Computed values

With HSE12, we obtain for trigonal Pt₅SSe₄Te₅ (P3m1) an electronic DOS in a window of about ±0.4 eV centered on the Fermi energy of 0.278 states/eV per atom.

Calculations on rhombohedral Mn₂Ag₂ZnO₆ (R3̄) with rSCAN yield a largest atomic spin magnetic moment of 2.894 μ_B.

Calculations on trigonal Pt₄WSSe₉ (P3m1) with HSE06 (remark: doubtful: it includes the strain energy of another functional's geometry) yield a formation energy per atom of -0.41 eV/atom.

Calculations on cubic GaCoRuZr (F4̄3m) with HSE06 yield an atomic volume of 14.4 A^3/atom.

Experimentally, unstrained GaAgTe2 (chalcopyrite, I-42d) has a band gap of 1.32 eV (direct). With HSE06, we obtain for chalcopyrite GaAgTe₂ (+1% uniaxial strain along [110], other dimensions held) a computed band gap of 1.16 eV.

With r²SCAN+rVV10, we obtain for monoclinic Cr₂MgCl₆ (C2/m) a magnetization M of 0.89 Bohr magnetons per atom.

With MACE-MPA-0 (machine-learned potential), we obtain for monoclinic Pd₂Mg₂TeSeO₁₂ (C2) (remark: without LO-TO splitting) a highest phonon wavenumber at q = 0 (without LO–TO splitting) of 635 cm-1.

With r2SCAN, we obtain for rhombohedral Nb₈TaZr₃ (R3m) (+1% biaxial strain in the (10-10) plane, other dimensions held) an electronic DOS in a window of about ±0.4 eV centered on the Fermi energy of 1.509 states/eV per atom, a strain energy E_s of 4.011 meV atom⁻¹ and an average in-plane stress (σ_xx + σ_yy)/2 (tensile > 0) of 3.077 GPa.

Calculations on orthorhombic GaAl₂Zn₃Rh₆ (Cmmm) with PBEsol yield an electronic DOS in a window of about ±0.4 eV centered on the Fermi energy of 0.296 states/eV per atom, a shear modulus (VRH average) of 101.3 GPa, a modulus of elasticity (Hill average) of 261.4 GPa, a ν_H of 0.291, a longitudinal sound velocity v_l (polycrystalline) of 5.895 km s⁻¹ and a transverse sound velocity v_t of the polycrystalline aggregate of 3.202 km s⁻¹.

Calculations on SnGe (F-43m) with LDA yield an atomic volume of 27.2 A^3/atom.

With LDA, we obtain for rhombohedral PTlF₆ (R3̄) a computed direct band gap of 6.166 eV.

Experiment gives WO3 (P21/c) at ambient pressure an electron mass of 0.9 m_e (298 K, approximate value). Calculations on WO3 (Pm-3m) (at 5 GPa) with MN12-SX (remark: doubtful) yield an electron band mass of 0.26 mₑ.

Calculations on tetragonal Al₃PdSr (I4mm) with PBEsol yield an atomic volume of 20.5 A^3/atom.

When unstrained NiSi (Pnma) is measured, the band gap is 0 eV (a metal, no gap). Calculations on monoclinic NiSi (C2/m) (on the lattice of NiGe) with BEEF-vdW yield a computed band gap of 0.00 eV.

With MGGAC, we obtain for orthorhombic Ir₄Nb₃HfCa₂ (C222) (at 6 GPa) an electronic DOS in a window of about ±0.2 eV centered on the Fermi energy of 0.352 states/eV per atom.

Calculations on AsNS2Cl6 (Immm) (on the lattice of SbNS2Cl6) with evGW0@r²SCAN yield a computed band gap of 4.12 eV.

Calculations on cubic SnCd₆O₈ (Fm3̄m) (at 2 GPa) with GW (G0W0 from r²SCAN) yield a computed direct band gap of 1.112 eV.

Measurements on ZnMoO4 (P-1) find a formation enthalpy of -1139.7 kJ/mol. With r2SCAN, we obtain for ZnMoO4 (I41/a) a formation energy per atom of -1.94 eV/atom.

With WC, we obtain for tetragonal Co₂Fe₃ (I4/mmm) (remark: doubtful: it includes the strain energy of another functional's geometry) a formation energy per atom of 0.00 eV/atom.

Calculations on trigonal WVS₂Se₂ (P3̄m1) with rVV10 yield a magnetization M of 0.14 Bohr magnetons per atom.

With PET-OMAD-S (machine-learned potential), we obtain for orthorhombic Zn₂PN₃ (Cmce) an atomic volume of 10.0 A^3/atom.

Calculations on SrNiRuGe2 (I-4m2) (+1.6% biaxial strain in the (100) plane, other dimensions held) with r2SCAN yield an avg. NN distance r_NN of 2.584 Å, a shortest Sr–neighbor distance in the first coordination shell of 3.307 Å and a distance from Sr to its farthest first-shell neighbor of 3.525 Å.

Calculations on rhombohedral FeCr₃Ta₂ (R3̄m) with PBEsol yield a magnetization M of 0.22 Bohr magnetons per atom.

With HSE06, we obtain for orthorhombic Cs₃SbO₄ (Imm2) a computed direct band gap of 4.396 eV.